Simulation summary

* Mo4GaTe4Se4 [F-43m], +0.75% biaxial strain in the (001) plane: DFT-PBEsol (remark: doubtful: the smearing may have much effect on the result) total magnetic moment per atom 0.06 μB per atom
* trigonal Mg4ZnHgAs4 [P3m1], -4.5% uniaxial deformation along [0001], cell otherwise fixed: TASK strong-absorption onset (α = 10 μm⁻¹) 2.293 eV, reflectance at 589 nm 32.77 %, index of refraction at 589 nm 3.661, Im(ñ) at 589 nm 0.241, index of refraction at 193 nm 1.753, Im(ñ) at 193 nm 2.720
* monoclinic TaNb3As4 [Cm]: DFT (r2SCAN) average volume per atom 17.5 A^3/atom
* hexagonal Mg3La3Pt2Li [P-62m]: PET-OMat-S (machine-learned potential) elastic stiffness constant C44 27.44 GPa, Poisson's ratio (Hill) 0.330, polycrystalline P-wave velocity 3.454 km/s, vt (polycrystal) 1.740 km/s, Debye temperature from elastic wave velocities 199.7 K
* Cs2Ge2Se5 [P21/c]: r²SCAN+rVV10 electron effective mass m* 0.49 m_0
* V3GaC2 [P63/mmc]: PET-OMat-S (machine-learned potential) minimum optical phonon frequency ω_min at the Γ point (imaginary modes negative) 81.76 cm-1
* α-PbO2-type tin dioxide, (100) plane strained biaxially by -4.5%: SOGGA electron effective mass m* 0.19 m_0 [expt.: unstrained SnO2 (P42/mnm): electron mass 0.3 m_e (density-of-states)]
* rhombohedral InGaMgS4 [R3m]: SevenNet-l3i5 (machine-learned potential) GH 17.07 GPa, polycrystalline Young's modulus (Hill) 47.10 GPa, elastic stiffness constant C11 85.39 GPa, elastic stiffness constant C12 56.90 GPa, elastic stiffness constant C13 51.59 GPa, elastic stiffness constant C33 97.15 GPa
* triclinic C18H4F4N4S4 [P-1], under 3 GPa pressure: HLE17 calculated band gap 1.28 eV
* rhombohedral LiF2H [R-3m]: GW (G₀W₀@PBEsol) calculated direct band gap 12.69 eV
* tetragonal Sn3Ge3Se5Te [P4mm], (001) plane strained biaxially by -1.6%: PET-OMat-S (machine-learned potential) average volume per atom 25.9 A^3/atom
* monoclinic In2Ti2O7 [C2/m], (001) plane strained biaxially by +1%: vdW-DF average volume per atom 14.8 A^3/atom
* α-lead(II) oxide, +1% uniaxial deformation along [100]: r²SCAN+rVV10 length of lattice vector c 5.011 angstrom, ρ 9.346 g/cm³, mean nearest-neighbour distance 2.309 angstrom, shortest Pb nearest-neighbour distance 2.309 angstrom, largest Pb–ligand distance in the first coordination shell 2.321 angstrom, average transverse strain -0.495 % [expt.: unstrained PbO (P4/nmm): a = 3.967, c = 4.992 Å (2 K, diffraction); unstrained PbO (litharge (tetragonal), P4/nmm): density 9.35 g/cm³]
* Hf3ZrS5Se3 [P3m1]: PET-OMAD-S+D3(BJ) (machine-learned potential) K0 47 GPa
* trigonal Co7MnNi2 [P3m1]: MACE-MPA-0 (machine-learned potential) (remark: without LO-TO splitting) highest optical phonon frequency at Γ 268 cm-1
* hexagonal NdRh6Ge4 [P-6m2], under 16 GPa pressure: DFT (r2SCAN) reflectance at 589 nm 52.64 %, index of refraction at 193 nm 1.853, Im(ñ) at 193 nm 1.927